| Compound | Space group | System | Functional | Result | experiment |
|---|---|---|---|---|---|
| InGaAlAs3 | C2 | - | r²SCAN | lattice constant a 5.806 Å; lattice constant b 17.42 Å; lattice constant c 5.829 Å | - |
| Ba3FeSn2O9 | P-3m1 | - | r²SCAN | lattice constant a 5.755 Å; lattice constant c 7.061 Å | - |
| Ta4NbW11 | P-4m2 | Hf substituting for W (site 2 of 7), 9.09% Hf | r²SCAN | lattice constant a 4.546 Å; lattice constant c 12.91 Å; mean distance from the doped site to its 8 nearest neighbours 2.827 Å; change in volume per atom 1.629 % | - |
| NO3Br | P212121 | - | HSE06+D3 | lattice constant a 4.390 Å; lattice constant c 11.51 Å | a = 4.032, b = 6.849, c = 12.014 Å (single crystal, 190 K, single-crystal X-ray diffraction, on the paper's own axes) |
| trigonal In2Al6AsSb7 | P3m1, #156 | substitutional Ge impurity at the In site (next to 3 As and 1 Sb), 1 in 6 | r²SCAN | lattice constant a 4.377 Å; lattice constant c 28.80 Å; mean distance from the doped site to its 4 nearest neighbours 2.648 Å; change in volume per atom -0.385 % | - |
| rhombohedral InSbTe2 | R-3m, #166 | - | r²SCAN | lattice constant a 4.472 Å; lattice constant c 22.23 Å | - |
| Ba2ScBiO6 | R-3 | N substituting for O, 1 in 18 | GGA-PBEsol | lattice constant a 5.911 Å; lattice constant c 14.49 Å; mean distance from the doped site to its 2 nearest neighbours 2.143 Å; change in volume per atom 0.697 % | - |
| Zr2InN | - | film with its surfaces parallel to the (11-20) planes, about 10 Å thick (on the ordered crystal's own axes) | GGA-PBEsol | lattice constant a 5.636 Å; lattice constant b 7.668 Å; mean distance to the nearest neighbour 2.395 Å; height between the outermost atoms 8.230 Å | - |
| orthorhombic TiGe3O8 | Pmmm, #47 | - | r²SCAN | lattice constant a 2.881 Å; lattice constant b 6.316 Å; lattice constant c 6.336 Å | - |
| rhombohedral Ga3Al2P3Sb2 | R3m, #160 | substitutional Ge impurity at the Al site (next to 4 P), 25% Ge | r²SCAN | lattice constant a 4.097 Å; lattice constant c 49.25 Å; mean distance from the doped site to its 4 nearest neighbours 2.409 Å; change in volume per atom 0.796 % | - |
| tetragonal Sc2SbTe | P4/mmm, #123 | substitutional P impurity at the Te site, 1 in 8 | r²SCAN | lattice constant a 4.140 Å; lattice constant c 5.851 Å; mean distance from the doped site to its 6 nearest neighbours 2.631 Å; change in volume per atom -1.322 % | - |
| rhombohedral SnZrBr6 | R-3, #148 | - | r²SCAN | lattice constant a 6.906 Å; lattice constant c 19.04 Å; density 4.367 g/cm³; mean distance to the nearest neighbour 2.682 Å; shortest distance between two atoms 2.639 Å | - |
| tetragonal MoGa3 | P4_2/mnm, #136 | substitutional Zn impurity at the Ga site (3-fold site), 1 in 24 | r²SCAN | lattice constant a 6.475 Å; lattice constant c 7.388 Å; mean distance from the doped site to its 3 nearest neighbours 2.714 Å; change in volume per atom -0.069 % | - |
| orthorhombic Al3PAs2 | Imm2, #44 | substitutional Ge impurity at the Al site (next to 2 As and 2 P), 1 in 15 | r²SCAN | lattice constant a 3.982 Å; lattice constant b 11.91 Å; lattice constant c 5.607 Å; mean distance from the doped site to its 4 nearest neighbours 2.496 Å; change in volume per atom 0.592 % | - |
| In3GaP4 | I212121 | Zn substituting for In (site 3 of 3), 1 in 12 | r²SCAN | lattice constant a 5.737 Å; lattice constant b 5.756 Å; lattice constant c 23.13 Å; mean distance from the doped site to its 4 nearest neighbours 2.389 Å; change in volume per atom -1.659 % | - |
| rhombohedral Hf2NbMoC4 | R3m, #160 | - | r²SCAN | lattice constant a 3.210 Å; lattice constant c 31.14 Å; density 10.64 g/cm³; mean distance to the nearest neighbour 2.251 Å; shortest distance between two atoms 2.204 Å | - |
| monoclinic Zr2Ti3NbN6 | Pm, #6 | - | r²SCAN | lattice constant a 5.383 Å; lattice constant b 3.095 Å; lattice constant c 7.625 Å | - |
| Cu2FeSiS4 | Pmn21 | - | r²SCAN | lattice constant a 7.388 Å; lattice constant b 6.341 Å; lattice constant c 6.107 Å | a = 7.416, b = 6.412, c = 6.14 Å (single crystal, 295 K, single-crystal X-ray diffraction, on the paper's own axes) |
| tetragonal RuZn3 | I4/mmm, #139 | - | r²SCAN | lattice constant a 3.744 Å; lattice constant c 15.34 Å; density 9.180 g/cm³; mean distance to the nearest neighbour 2.612 Å; shortest distance between two atoms 2.592 Å | a = 3.768, c = 15.548 Å (293 K, diffraction) |
| ZrTiTe4 | P2/m | Bi substituting for Zr, 1 in 4 | r2SCAN+rVV10 | lattice constant a 6.604 Å; lattice constant b 3.946 Å; lattice constant c 6.868 Å; mean distance from the doped site to its 6 nearest neighbours 3.059 Å; change in volume per atom 2.571 % | - |
| monoclinic LaAg8Cu4 | C2/m, #12 | - | r²SCAN | lattice constant a 10.56 Å; lattice constant b 9.214 Å; lattice constant c 5.179 Å | - |
| rhombohedral ZrNb3C3 | R3m, #160 | substitutional Ti impurity at the Zr site, 1 in 4 | r²SCAN | lattice constant a 3.165 Å; lattice constant c 31.08 Å; mean distance from the doped site to its 3 nearest neighbours 2.119 Å; change in volume per atom -1.264 % | - |
| NbW3S4Te4 | Pm | - | r2SCAN+D3(BJ) | lattice constant a 5.858 Å; lattice constant b 3.389 Å; lattice constant c 13.46 Å | - |
| hexagonal gallium nitride | - | substitutional Au impurity at the Ga site, 25% Au | r²SCAN | lattice constant a 3.200 Å; lattice constant c 5.480 Å; mean distance from the doped site to its 4 nearest neighbours 2.143 Å; change in volume per atom 6.838 % | - |
| monoclinic CaIn2SnTe4 | P2/m, #10 | substitutional Cd impurity at the In site (site 2 of 2), 1 in 8 | r²SCAN | lattice constant a 7.712 Å; lattice constant b 4.428 Å; lattice constant c 7.788 Å; mean distance from the doped site to its 6 nearest neighbours 3.085 Å; change in volume per atom -0.480 % | - |
| monoclinic Ga3P2As | Pm, #6 | - | r²SCAN | lattice constant a 6.763 Å; lattice constant b 3.905 Å; lattice constant c 9.562 Å; β of the conventional cell 90.02 ° | - |
| rhombohedral MgFeC2O6 | R-3, #148 | substitutional Al impurity at the Fe site, 1 in 4 | r²SCAN | lattice constant a 4.634 Å; lattice constant c 15.05 Å; mean distance from the doped site to its 6 nearest neighbours 1.950 Å; change in volume per atom -1.197 % | - |
| antiperovskite copper palladium nitride | - | substitutional C impurity at the N site, 1 in 8 | r²SCAN | lattice constant a 3.844 Å; mean distance from the doped site to its 6 nearest neighbours 1.911 Å; change in volume per atom 0.000 % | - |
| alpha-gallium dibromide | - | - | r²SCAN | lattice constant a 7.635 Å; lattice constant b 10.04 Å; lattice constant c 10.19 Å; density 3.902 g/cm³; mean distance to the nearest neighbour 2.466 Å; shortest distance between two atoms 2.342 Å | GaBr2 (phase not stated): density 3.471 g/cm³ |
| trigonal Hf3RhCu2Al3 | P31m, #157 | - | r²SCAN | lattice constant a 6.481 Å; lattice constant c 4.046 Å | - |
| orthorhombic manganese aluminum | Pmma, #51 | - | GGA-PBEsol | lattice constant a 12.80 Å; lattice constant b 2.731 Å; lattice constant c 4.376 Å; density 5.335 g/cm³; mean distance to the nearest neighbour 2.566 Å; shortest distance between two atoms 2.546 Å | MnAl (τ (L1_0), P4/mmm): density 5.2 g/cm³ |
| K5F4Cl | R-3m | Ca substituting for K (site 2 of 3), 1 in 15 | r²SCAN | lattice constant a 3.916 Å; lattice constant c 48.37 Å; mean distance from the doped site to its 6 nearest neighbours 2.525 Å; change in volume per atom 2.613 % | - |